DFT results

formula	space group	case	theory	remark	result	measured
indium tin selenide In4SnSe8	#160	-	PBEsol	-	E_f -0.4 eV/atom	-
Ga3PAs2	#12	ordered C2/m structure with 50% unlike-atom pairs	HISS	-	theoretical band gap Eg 0.0 eV	-
ordered Hf0.75Zr0.25O2	#121	+2% (001) biaxial strain	r²SCAN	-	average electron effective mass 0.85 m_0	-
Cs2RbNbOF5	#107	-	SCAN+rVV10	doubtful: it includes the strain energy of another functional's geometry	E_f -3.1 eV/atom	-
beta-Y2NCl3	C2/m	+2.4% uniaxial strain along [010]	PBEsol	-	theoretical minimum direct band gap 2.619 eV	-
mitrofanovite Pt3Te4	-	-	SOGGA	-	density of states within about 0.2 eV of the Fermi energy 0.315 states/eV per atom	-
Zr3TaC2N2	#166	-	vdW-DF-cx	doubtful: it includes the strain energy of another functional's geometry	E_f -1.5 eV/atom	-
auric chloride	#14	-	RS-DDH	-	theoretical minimum direct band gap 2.697 eV	-
Al7As4Sb3	#146	ε_[0001] = +1.6%, uniaxial	DD-RSH-CAM	-	theoretical minimum direct band gap 2.307 eV	-
C2ClNO	#2	under 1 GPa pressure	PBEsol+D3(BJ)	-	average volume per atom 14 A^3/atom	-
TaCr2B4	Immm	-	r²SCAN-L	-	density of states within about 0.2 eV of the Fermi energy 0.705 states/eV per atom	-
CoRhPtNi intermetallic	#47	-	SevenNet-0 (machine-learned potential)	-	incompressibility 243 GPa	-
RuNi5Cu2 intermetallic	#187	-	PET-OMat-S (machine-learned potential)	-	C44 56.77 GPa; Hill-averaged Poisson ratio 0.336; polycrystalline longitudinal elastic wave velocity vl 5.561 km/s; polycrystalline transverse sound velocity 2.761 km/s; Debye temperature ΘD from the average sound velocity 407.8 K	-
C4H5NO4S	#2	+1.5% (001) biaxial strain	HSE06+D3	-	average volume per atom 10 A^3/atom	unstrained C4H5NO4S (P-1): volume = 10.29 Å³/atom (150 K, diffraction)
lithium niobium telluride LiNbTe2	#194	-	PET-MAD-S 1.6 (machine-learned potential)	without LO-TO splitting	maximum zone-center phonon frequency (no LO-TO splitting) 266 1/cm	-
HfCo4Zn2Ge	P4/mmm	on the lattice of HfRu4Zn2Ge	vdW-DF2	-	density of states within about 0.2 eV of the Fermi energy 0.683 states/eV per atom; degree of spin polarisation around EF 24.68 %; largest atomic spin magnetic moment 0.347 μB	-
Ca3AsBrCl2	P4/mmm	-	r²SCAN	-	C13 13.34 GPa; C33 99.24 GPa; C44 20.91 GPa; Hill-averaged Poisson ratio 0.224; polycrystalline longitudinal elastic wave velocity vl 5.122 km/s; polycrystalline transverse sound velocity 3.054 km/s	-
LiNi5 intermetallic	#189	-	r²SCAN	-	density of states within about 0.2 eV of the Fermi energy 1.255 states/eV per atom; degree of spin polarisation around EF -76.66 %; largest atomic spin magnetic moment 0.696 μB	-
CsRbBr2I4	R-3m	-	PET-MAD-S 1.6 (machine-learned potential)	-	E_f -1.0 eV/atom	-
CdClI	Cm	Cm order with 50% unlike pairs	PBEsol+D3	-	average volume per atom 27 A^3/atom	-
Pt5Cu intermetallic	#187	-	PET-OMat-S (machine-learned potential)	-	E_f 0.0 eV/atom	-
InBi2 intermetallic	#191	ε_[1-100] = -0.8%, uniaxial	SCAN	-	density of states within about 0.2 eV of the Fermi energy 0.495 states/eV per atom	-
ordered Cs0.5Li0.5Ag2Bi	#156	-	PBEsol	-	E_f -0.1 eV/atom	-
hafnium germanate	#119	-	r²SCAN+rVV10	doubtful: it includes the strain energy of another functional's geometry	E_f -2.8 eV/atom	-